{"formula": "1T-TiSe2", "sg": "P-3m1", "case": "+1.5% uniaxial strain along [1-100], other dimensions held", "experiment": "unstrained TiSe2 (1T, normal state (1x1x1), P-3m1): band gap 0.08 eV (300 K, ARPES)", "xc": "vdW-DF", "computed band gap [eV]": 0.00}
{"formula": "In₂MgS₃", "sg": "P3̄m1", "case": "in the unit cell of MgY₂S₃", "xc": "PBEsol+U", "density of states within about 0.2 eV of the Fermi level [states/eV per atom]": 0.367}
{"formula": "ZnNiCoTi", "sg": "F4̄3m", "xc": "RPA@PBEsol", "remark": "doubtful: it includes the strain energy of another functional's geometry", "formation energy [eV per atom]": -0.33}
{"formula": "trilead tetraoxide", "sg": "Pbam", "case": "uniaxial [100] strain of +0.5%", "experiment": "unstrained Pb3O4 (P42/mbc): volume 18.20 Å³/atom (293 K, diffraction)", "xc": "PET-MAD-S 1.6 (machine-learned potential)", "volume [Å³ per atom]": 17.0}
{"formula": "InPd₆Gd₂", "sg": "P3̄m1", "xc": "hybrid DFT (HSE06)", "elastic Debye temperature [K]": 197.4}
{"formula": "ordered K₂LiAl₀.₅Ga₀.₅P₂", "sg": "I222", "case": "(001) biaxial strain, ε = -0.75%", "xc": "DFT (r2SCAN)", "computed smallest direct gap [eV]": 2.289}
{"formula": "Ni₆CrP", "sg": "P4/mmm", "xc": "DFT (r2SCAN)", "formation energy [eV per atom]": -0.13}
{"formula": "WNbCr₂N₄", "sg": "P3m1", "case": "(0001) biaxial strain, ε = +1.6%", "xc": "DFT (r2SCAN)", "density of states within about 0.2 eV of the Fermi level [states/eV per atom]": 0.386, "mean in-plane stress, positive in tension [GPa]": 7.739}
{"formula": "CaRuC", "sg": "P4/nmm", "xc": "PET-OMat-S (machine-learned potential)", "bulk modulus [GPa]": 55}
{"formula": "Cd₄PbSe₅", "sg": "Imm2", "case": "uniaxial [001] strain of -3%", "xc": "hybrid DFT (HSE06)", "computed smallest direct gap [eV]": 2.221, "energy relative to the unstrained cell [meV/atom]": 1.632, "uniaxial stress, positive in tension [GPa]": -0.506}
{"formula": "Bi₃AuO₆", "sg": "P2/m", "xc": "DFT (r2SCAN)", "mean distance from the Au site to its 4 nearest neighbours [Å]": 2.007}
{"formula": "Sc₄GaC₂Pb", "sg": "P6̄m2", "xc": "DFT (PBEsol)", "formation energy [eV per atom]": -0.62}
{"formula": "ordered Ga₁.₂₅Al₀.₇₅NAs", "sg": "R3m", "xc": "DFT (PBEsol)", "volume [Å³ per atom]": 16.5}
{"formula": "GaBN₂", "sg": "P6̄m2", "xc": "hybrid DFT (HSE06)", "computed smallest direct gap [eV]": 3.090}
{"formula": "RuCo₈", "sg": "I4/mmm", "xc": "MACE-MPA-0 (machine-learned potential)", "remark": "without LO-TO splitting", "highest zone-center phonon [cm⁻¹]": 226}
{"formula": "Y₂Co₂CIn₂", "sg": "C2/m", "xc": "PET-OMat-S (machine-learned potential)", "bulk modulus [GPa]": 81}